Compound & Space group & System & Theory & Remark & Result & experiment \\
\hline
In$_2$PSb & P3m1 & - & PBE+D3 & doubtful & elastic stiffness c44 18.31 GPa; Poisson's ratio ν$_H$ in the Hill approximation 0.305; Vickers hardness (empirical model) 3.215 GPa; longitudinal wave velocity of the polycrystalline aggregate 3.845 km/s; aggregate shear-wave velocity V$_S$ 2.037 km/s; Debye temperature (elastic) 215.9 K & - \\
fcc Ti & - & - & DFT (PBEsol) & - & elastic stiffness c44 59.81 GPa; Poisson's ratio ν$_H$ in the Hill approximation 0.351; longitudinal wave velocity of the polycrystalline aggregate 5.890 km/s; aggregate shear-wave velocity V$_S$ 2.819 km/s; Debye temperature (elastic) 369.4 K & Ti (P63/mmc): Poisson's ratio 0.34 (>99% pure), transverse speed of sound 3.12 km/s (commercially pure); Ti (phase not stated): longitudinal speed of sound 6070 m/s, or 6.07 km/s (polycrystal, 293 K, isotropic, unbounded solid); Ti (α, A3, P63/mmc): Debye temperature 415 K \\
Ag3Cu3N2 & P-4m2 & - & PET-OMat-S (machine-learned potential) & - & elastic stiffness c44 8.36 GPa; Poisson's ratio ν$_H$ in the Hill approximation 0.379; longitudinal wave velocity of the polycrystalline aggregate 4.245 km/s; aggregate shear-wave velocity V$_S$ 1.876 km/s; Debye temperature (elastic) 245.2 K & - \\
CuAu-ordered InGaSb2 & P-4m2 & - & DFT (LDA) & doubtful & elastic stiffness c44 33.78 GPa; Poisson's ratio ν$_H$ in the Hill approximation 0.289; Vickers hardness (empirical model) 3.736 GPa; longitudinal wave velocity of the polycrystalline aggregate 3.799 km/s; aggregate shear-wave velocity V$_S$ 2.068 km/s; Debye temperature (elastic) 219.3 K & - \\
C$_4$MoSi$_3$ & P3m1 & - & PET-OMat-S (machine-learned potential) & - & elastic stiffness c44 78.89 GPa; Poisson's ratio ν$_H$ in the Hill approximation 0.276; longitudinal wave velocity of the polycrystalline aggregate 9.091 km/s; aggregate shear-wave velocity V$_S$ 5.056 km/s; Debye temperature (elastic) 752.2 K & - \\
δ-NNb & - & under 9 GPa & MS2 & - & elastic stiffness c44 76.92 GPa; Poisson's ratio ν$_H$ in the Hill approximation 0.330; longitudinal wave velocity of the polycrystalline aggregate 8.135 km/s; aggregate shear-wave velocity V$_S$ 4.098 km/s; Debye temperature (elastic) 621.9 K & NNb (Fm-3m) at ambient pressure: C44 117 GPa (295 K, neutron scattering), Poisson's ratio 0.26 (sound velocity), Debye temperature 363 K (calorimetric, heat capacity); NNb (hexagonal epsilon-NNb, P63/mmc) at ambient pressure: longitudinal speed of sound 8.77 km/s (ceramic, 300 K, ultrasonic interferometry), transverse speed of sound 4.91 km/s (ceramic, 300 K, ultrasonic interferometry) \\
trigonal Mg$_3$Sb$_2$ & - & at the lattice parameters of Mg$_3$Bi$_2$ & BLYP+D3(BJ) & - & elastic stiffness c44 11.53 GPa; Poisson's ratio ν$_H$ in the Hill approximation 0.317; longitudinal wave velocity of the polycrystalline aggregate 3.688 km/s; aggregate shear-wave velocity V$_S$ 1.911 km/s; Debye temperature (elastic) 212.7 K & unstrained Mg3Sb2 (P-3m1): longitudinal speed of sound 3.79 km/s, transverse speed of sound 1.98 km/s, Debye temperature 241 K (single crystal, calorimetric, T^3 term of low-temperature heat capacity) \\
ScCoBC & P4mm & - & MACE-MPA-0 (machine-learned potential) & - & elastic stiffness c44 17.08 GPa & - \\
ScInN2 & R-3m & - & PET-MAD-S 1.6 (machine-learned potential) & - & elastic stiffness c44 89.94 GPa; Poisson's ratio ν$_H$ in the Hill approximation 0.253; longitudinal wave velocity of the polycrystalline aggregate 7.267 km/s; aggregate shear-wave velocity V$_S$ 4.177 km/s; Debye temperature (elastic) 604.8 K & - \\
rock salt SbSc & Fm$\bar{3}$m & - & DFT (LDA) & - & elastic stiffness c44 24.86 GPa; Poisson's ratio ν$_H$ in the Hill approximation 0.276; longitudinal wave velocity of the polycrystalline aggregate 4.746 km/s; aggregate shear-wave velocity V$_S$ 2.642 km/s; Debye temperature (elastic) 304.7 K & - \\
Ag$_2$HgSe$_4$Sn & I$\bar{4}$2m & - & MACE-MPA-0 (machine-learned potential) & - & elastic stiffness c44 16.40 GPa; Poisson's ratio ν$_H$ in the Hill approximation 0.377; longitudinal wave velocity of the polycrystalline aggregate 3.013 km/s; aggregate shear-wave velocity V$_S$ 1.338 km/s; Debye temperature (elastic) 145.8 K & - \\
N$_7$Sc$_5$Y$_2$ & R$\bar{3}$m & - & PET-MAD-S 1.6 (machine-learned potential) & - & elastic stiffness c44 149.3 GPa & - \\
CrN$_3$Ta$_2$ & P$\bar{6}$ & - & PET-OMat-S (machine-learned potential) & - & elastic stiffness c44 124.9 GPa & - \\
rhombohedral AlBi₂O₆Ti & R3, No. 146 & - & MACE-MPA-0 (machine-learned potential) & - & elastic stiffness c44 39.99 GPa; Poisson's ratio ν$_H$ in the Hill approximation 0.334; longitudinal wave velocity of the polycrystalline aggregate 4.589 km/s; aggregate shear-wave velocity V$_S$ 2.291 km/s; Debye temperature (elastic) 333.8 K & - \\
cinnabar CdTe & - & at the lattice parameters of HgTe & DFT (PBEsol) & - & elastic stiffness c44 19.80 GPa; Poisson's ratio ν$_H$ in the Hill approximation 0.286; longitudinal wave velocity of the polycrystalline aggregate 2.953 km/s; aggregate shear-wave velocity V$_S$ 1.617 km/s; Debye temperature (elastic) 172.9 K & unstrained CdTe (F-43m): Poisson's ratio 0.4, longitudinal speed of sound 3.08 km/s, Debye temperature 164 K (from elastic constants); unstrained CdTe (zincblende, F-43m): transverse speed of sound 1.7 km/s (300 K) \\
Al$_5$As$_4$P & R3m & - & PET-MAD-S 1.6 (machine-learned potential) & - & elastic stiffness c44 36.07 GPa & - \\
AgCuIn$_2$ & P3m1 & - & MACE-MPA-0 (machine-learned potential) & - & elastic stiffness c44 7.12 GPa; Poisson's ratio ν$_H$ in the Hill approximation 0.437; longitudinal wave velocity of the polycrystalline aggregate 2.880 km/s; aggregate shear-wave velocity V$_S$ 0.965 km/s; Debye temperature (elastic) 119.5 K & - \\
B2 HgLa & - & - & DFT (r2SCAN) & - & elastic stiffness c44 24.42 GPa; Poisson's ratio ν$_H$ in the Hill approximation 0.372; longitudinal wave velocity of the polycrystalline aggregate 2.821 km/s; aggregate shear-wave velocity V$_S$ 1.274 km/s; Debye temperature (elastic) 138.2 K & - \\
WC-type HfS & - & - & DFT (PBE) & - & elastic stiffness c44 141.2 GPa; Poisson's ratio ν$_H$ in the Hill approximation 0.244; longitudinal wave velocity of the polycrystalline aggregate 5.248 km/s; aggregate shear-wave velocity V$_S$ 3.054 km/s; Debye temperature (elastic) 391.0 K & - \\
AuCd & Pm$\bar{3}$m & at the lattice parameters of AuZn & DFT (r2SCAN) & - & elastic stiffness c44 116.6 GPa; Poisson's ratio ν$_H$ in the Hill approximation 0.438 & unstrained AuCd (bcc, Pm-3m): C44 43.9 GPa (single crystal, ordered) \\
CaAl2Si2-type As$_2$BaCd$_2$ & - & - & PET-MAD-S 1.6 (machine-learned potential) & - & elastic stiffness c44 24.26 GPa; Poisson's ratio ν$_H$ in the Hill approximation 0.260; longitudinal wave velocity of the polycrystalline aggregate 3.716 km/s; aggregate shear-wave velocity V$_S$ 2.116 km/s; Debye temperature (elastic) 231.5 K & - \\
tetragonal AsBr₆Cs₂Cu & P4/mmm, No. 123 & - & PET-OMAD-S (machine-learned potential) & - & elastic stiffness c44 13.84 GPa & - \\
Nb$_3$O$_9$Pb$_2$Sn & P4/mmm & - & SevenNet-l3i5 (machine-learned potential) & - & elastic stiffness c44 36.11 GPa; Poisson's ratio ν$_H$ in the Hill approximation 0.351; longitudinal wave velocity of the polycrystalline aggregate 5.652 km/s; aggregate shear-wave velocity V$_S$ 2.707 km/s; Debye temperature (elastic) 377.0 K & - \\
HgTe$_2$Zn & P3m1 & - & DFT (PBEsol) & - & elastic stiffness c44 14.73 GPa; Poisson's ratio ν$_H$ in the Hill approximation 0.329; longitudinal wave velocity of the polycrystalline aggregate 3.114 km/s; aggregate shear-wave velocity V$_S$ 1.571 km/s; Debye temperature (elastic) 166.6 K & - \\